Simulation summary

Y2IrAl4Ge2 (I4/mmm) by PBEsol + spin-orbit coupling → ħω_p 2.9 eV, Fermi velocity v_F (rms) 0.56 ×10⁶ m/s, electronic density of states N(E_F) for both spin directions 0.19 per eV per atom, EPC constant λ 0.17, transport EPC parameter 0.18, energy below which phonons contribute 50% of the transport coupling constant λ_tr 17 meV
Ta4NbRh (Cmmm) by PBEsol + spin-orbit coupling → ħω_p 4.9 eV, Fermi velocity v_F (rms) 0.54 ×10⁶ m/s, logarithmic moment ω_ln of the Eliashberg function 17 meV, coupling-weighted RMS phonon energy 19 meV, λ⟨(ħω)²⟩ 91 meV², phonon energy at 50% of the integrated e-ph coupling strength λ 18 meV
Hf2Ni (I4/mcm) by DFT (r2SCAN) → ħω_p 2.0 eV, Fermi velocity v_F (rms) 0.24 ×10⁶ m/s, logarithmic moment ω_ln of the Eliashberg function 8.9 meV, coupling-weighted RMS phonon energy 12 meV, λ⟨(ħω)²⟩ 54 meV², phonon energy at 50% of the integrated e-ph coupling strength λ 10 meV
YPtIn (P-62m) by PBEsol + spin-orbit coupling → ħω_p 3.4 eV, Fermi velocity v_F (rms) 0.34 ×10⁶ m/s, logarithmic moment ω_ln of the Eliashberg function 12 meV, coupling-weighted RMS phonon energy 14 meV, λ⟨(ħω)²⟩ 100 meV², phonon energy at 50% of the integrated e-ph coupling strength λ 13 meV
Hf2TiN (Immm) by PBEsol + spin-orbit coupling → ħω_p 3.7 eV, Fermi velocity v_F (rms) 0.38 ×10⁶ m/s, electronic density of states N(E_F) for both spin directions 0.55 per eV per atom, EPC constant λ 0.34, transport EPC parameter 0.36, energy below which phonons contribute 50% of the transport coupling constant λ_tr 17 meV
ZrTiN2 (P4/mmm) by DFT (r2SCAN) → ħω_p 7.7 eV, Fermi velocity v_F (rms) 0.78 ×10⁶ m/s, electronic density of states N(E_F) for both spin directions 0.41 per eV per atom, EPC constant λ 1.05, transport EPC parameter 1.44, energy below which phonons contribute 50% of the transport coupling constant λ_tr 19 meV
HoZn3 (Pnma) by DFT (r2SCAN) → ω_p (E ∥ a) 3.8 eV, plasma frequency along the b axis 4.3 eV, c-axis plasma frequency 3.2 eV
Sc2MgRh4In (P4/mmm) by DFT (r2SCAN) → ħω_p 4.3 eV, Fermi velocity v_F (rms) 0.60 ×10⁶ m/s, electronic density of states N(E_F) for both spin directions 0.32 per eV per atom, EPC constant λ 0.12, transport EPC parameter 0.13, energy below which phonons contribute 50% of the transport coupling constant λ_tr 17 meV
dimolybdenum carbide (Pnnm) by DFT (r2SCAN) → ħω_p 6.1 eV, Fermi velocity v_F (rms) 0.55 ×10⁶ m/s, electronic density of states N(E_F) for both spin directions 0.57 per eV per atom, EPC constant λ 0.74, transport EPC parameter 0.79, energy below which phonons contribute 50% of the transport coupling constant λ_tr 21 meV; vs lab value: Mo2C (Pbcn): electron–phonon coupling constant 0.51 (polycrystal, by McMillan's formula, inverted McMillan formula)
SmGaSb2 (C2221) by DFT (r2SCAN) → ħω_p 3.3 eV, Fermi velocity v_F (rms) 0.77 ×10⁶ m/s, electronic density of states N(E_F) for both spin directions 0.19 per eV per atom, EPC constant λ 0.28, transport EPC parameter 0.39, energy below which phonons contribute 50% of the transport coupling constant λ_tr 12 meV
Y3AlC3 (Pmma) by DFT (r2SCAN) → ω_p (E ∥ a) 3.5 eV, plasma frequency along the b axis 3.8 eV, c-axis plasma frequency 2.3 eV
ThRhSn (P-62m) by DFT (r2SCAN) → ħω_p 2.1 eV, Fermi velocity v_F (rms) 0.42 ×10⁶ m/s, logarithmic moment ω_ln of the Eliashberg function 9.6 meV, coupling-weighted RMS phonon energy 11 meV, λ⟨(ħω)²⟩ 24 meV², phonon energy at 50% of the integrated e-ph coupling strength λ 9.4 meV